Calculated properties

Task: estimate the HSE12s+SOC result for HfZrCo4 in F-43m.
Answer: computed band gap 0.00 eV

Task: estimate the DFT (r2SCAN) result for Ba4NiNbO8 in Cmmm, No. 65.
Answer: magnetic moment per atom 0.07 μ_B/atom

Q: What does DFT-PBEsol give for KLaZrSnO6 in I-4, No. 82?
A: The effective mass of electrons is 0.72 m₀.

Q: What does DFT (r2SCAN) give for Rb2BaIrO4 in P-4m2, No. 115?
A: The effective mass of electrons is 2.28 m₀.

Q: What does HSE06+D3 give for HP1-silicon disulfide (-1.2% strain applied along the [001] axis)?
A: The computed minimum direct band gap is 4.527 eV, the hole effective mass (harmonic mean over directions) is 1.482 m₀, the E_strained − E_unstrained is 0.620 meV atom⁻¹ and the axial stress under uniaxial loading (tensile positive) is -0.637 GPa.

Q: What does DFT (r2SCAN) give for LuCoGa5 in P4/mmm, No. 123 (+0.8% strain applied along the [110] axis)?
A: The average volume per atom is 16.5 Å^3/atom.

Q: What does v2-sregTM give for PbHgSTe in I-4m2?
A: The D(E) averaged from about 0.2 eV below to about 0.2 eV above E_F is 0.270 states/eV per atom.

Q: What does DFT (r2SCAN) give for C16H11N3 in P-1, No. 2 (at a pressure of 4 GPa)?
A: The hole effective mass (harmonic mean over directions) is 1.534 m₀.

Task: estimate the PET-OMat-S (machine-learned potential) result for ordered Hf2In0.5Ga0.5 in Cmmm, No. 65 (uniaxially strained by +2.4% along [010], zero transverse strain).
Answer: E_strained − E_unstrained 4.715 meV atom⁻¹ and axial stress under uniaxial loading (tensile positive) 2.902 GPa

Q: What does mBEEF give for BaSrFeSbO6 in F-43m, No. 216?
A: The average volume per atom is 13.0 Å^3/atom.

Task: estimate the DFT-PBEsol result for Cu2NiSn in P4/mmm, No. 123.
Answer: formation energy per atom -0.06 eV/atom
In experiments on Cu2NiSn (alloy, Fm-3m), the formation enthalpy is -56.39 kJ/mol (298 K, tin solution drop calorimetry).

Q: What does HSE06+BSE give for zinc tetracyanoborate in P-3m1, No. 164?
A: The E_b (lowest direct exciton) is 2.541 eV, the photon energy of the first optically allowed exciton resonance is 5.648 eV and the n(589 nm) with excitonic effects is 1.633.